DFT results

Ca4Cu3AgCo2O4S4 (space group C222)
functional: GGA-PBEsol
energy of formation: -1.4 eV per atom

TeTi5 (space group No. 65), (100) slab, d_slab = 4.0 Å
functional: GGA-PBEsol
density of states within about 0.2 eV of the Fermi level: 1.538 states/eV per atom

CdP2 (space group Pna21), Br substituting for P (site 2 of 2), 1 in 16
functional: HSE
calculated widest gap near the Fermi level: 1.881 eV
calculated gap between filled and empty levels: 1.881 eV
experiment: undoped CdP2 (P43212): band gap 2.06 eV (single crystal, 300 K)

CoFeP2Pd2 (space group No. 115), lithium atom occupying a palladium lattice site (Li_{Pd}), substituted fraction x = 1/8
functional: r²SCAN
substitution energy: -0.5 eV

La3OSc (space group No. 221), neutral lanthanum vacancy (V_{La}), 35-atom supercell
functional: LDA
density of states within about 0.4 eV of the Fermi level: 1.051 states/eV per atom

Ag2Ca3Zn (space group No. 12), cadmium atom occupying a silver lattice site (Cd_{Ag}), substituted fraction x = 1/8
functional: HSE
density of states within about 0.4 eV of the Fermi level: 0.636 states/eV per atom

Al2GaNi4Y (space group No. 166), (11-20) slab, d_slab = 4.0 Å
functional: HISS
remark: doubtful: it includes the strain energy of another functional's geometry
surface energy: 1.8 J/m²

Cd2Zn3S5 (space group C2), (100) surface, 17.6 Å film
functional: r2SCAN+SOC
ionization potential: 5.8 eV

Ca2In3MgSr2 (space group No. 160)
functional: GGA-PBEsol
density of states within about 0.4 eV of the Fermi level: 0.563 states/eV per atom
shear modulus (Hill average): 20.01 GPa
Young's modulus (Hill average): 49.71 GPa
highest zone-centre vibration of the computed cell: 183.3 cm⁻¹
energy of mixing from Sr4MgIn3 and Ca4MgIn3 in the R-3m structure: 6.696 meV/atom
Poisson's ratio (Hill average): 0.242

Ni3PdPt2 (space group No. 156), (11-20) slab, d_slab = 4.0 Å
functional: EAM (force field)
surface energy: 2.2 J/m²

PdSbZr (space group No. 62), (001) slab, d_slab = 11.9 Å
functional: HISS
work function: 3.7 eV

tetragonal IrV, (101) slab, d_slab = 8.7 Å
functional: HSE
calculated band gap: 0.0 eV

In4PSb3 (space group Cm)
functional: LDA
density of states within about 0.4 eV of the Fermi level: 0.073 states/eV per atom

CeMo2CSi2 (space group P4/mmm), Al substituting for Si, 1 in 8
functional: r2SCAN+D3(BJ)-ATM
density of states within about 0.4 eV of the Fermi level: 1.128 states/eV per atom

Fe2O3 (space group No. 167), beryllium atom occupying an iron lattice site (Be_{Fe}), Be doping level: 12.5%
functional: HSE
net spin moment of the cell: 12 μB
largest spin moment on one atom: 4.165 μB

CsCl-type InRh, tantalum atom occupying a rhodium lattice site (Ta_{Rh}), Ta doping level: 3.12%
functional: r²SCAN
lattice constant a: 3.210 Å
mean distance from the doped site to its 8 nearest neighbours: 2.832 Å
change in volume per atom: 0.569 %

Au4Ga3La2Zn (space group No. 21), zirconium atom occupying a lanthanum lattice site (Zr_{La}), substituted fraction x = 1/6
functional: GGA-PBEsol
substitution energy: 1.9 eV

GeSi2Ti2V (space group No. 65), (010) slab, d_slab = 6.4 Å
functional: GGA-PBEsol
density of states within about 0.2 eV of the Fermi level: 0.730 states/eV per atom
spin polarisation near the Fermi level: -3.53 %
largest spin moment on one atom: 0.626 μB

Fe4MgTi (space group No. 216), neutral titanium antisite on the magnesium site (Ti_{Mg}), 24-atom host supercell, chemical potentials taken from the elemental phases
functional: PET-OMat-S (machine-learned potential)
defect formation energy: -0.9 eV

Ca2Si3Zn6 (space group No. 157), neutral calcium vacancy (V_{Ca}), 33-atom host supercell, chemical potentials taken from the elemental phases
functional: HSE
remark: doubtful: it includes the strain energy of another functional's geometry
defect formation energy: 2.9 eV

AlRh2Ta (space group No. 139), (100) slab, d_slab = 10.1 Å
functional: r²SCAN
work function: 4.7 eV

ZrRhGe (space group Pnma), (010) surface, 8.0 Å film
functional: r²SCAN
mean distance to the nearest neighbour: 2.506 Å
distance between the film's outermost nuclei: 6.723 Å
shortest distance between two atoms: 2.387 Å

Ag3Al2Zn4 (space group No. 12), neutral zinc vacancy (V_{Zn}) (next to 6 Ag, 2 Al and 4 Zn), 36-atom host supercell, chemical potentials taken from the elemental phases
functional: PET-OMat-S (machine-learned potential)
defect formation energy: 0.3 eV

S3SnZr (space group No. 62), (010) slab, d_slab = 5.5 Å
functional: HSE
surface energy: 0.5 J/m²

Ag3F7Fe (space group No. 65), neutral silver vacancy (V_{Ag}) (8-fold site), 33-atom supercell
functional: r²SCAN
remark: not the ground state
density of states within about 0.4 eV of the Fermi level: 0.262 states/eV per atom
spin polarisation near the Fermi level: 79.94 %
net spin moment of the cell: 11 μB
largest spin moment on one atom: 4.138 μB

CMo3N5Nb3 (space group No. 156), phosphorus atom occupying a carbon lattice site (P_{C}), substituted fraction x = 1/4
functional: r²SCAN
substitution energy: 2.3 eV

ordered ZrAuAl0.5Ga0.5 (space group No. 115)
functional: WC
mean electron mass: 0.33 electron masses

Hf5Rh4Ru, (110)-oriented slab, thickness ≈ 9 Å
functional: SOGGA
calculated band gap: 0.0 eV

BaSiSr (space group No. 62), rubidium atom occupying a barium lattice site (Rb_{Ba}), substituted fraction x = 1/8
functional: BEEF-vdW
calculated gap between filled and empty levels: 0.000 eV

AsI6KNa2 (space group No. 146), neutral potassium vacancy (V_{K}), 40-atom host supercell, chemical potentials taken from the elemental phases
functional: vdW-DF-cx
remark: doubtful: it includes the strain energy of another functional's geometry
defect formation energy: 4.0 eV

O4TmV (space group No. 141)
functional: GGA-PBEsol
volume: 13 Å³ per atom
experiment: volume 12.66 Å³/atom (diffraction)

O4SrW (space group No. 36), (010) slab, d_slab = 14.5 Å
functional: HISS
ionization potential: 8.5 eV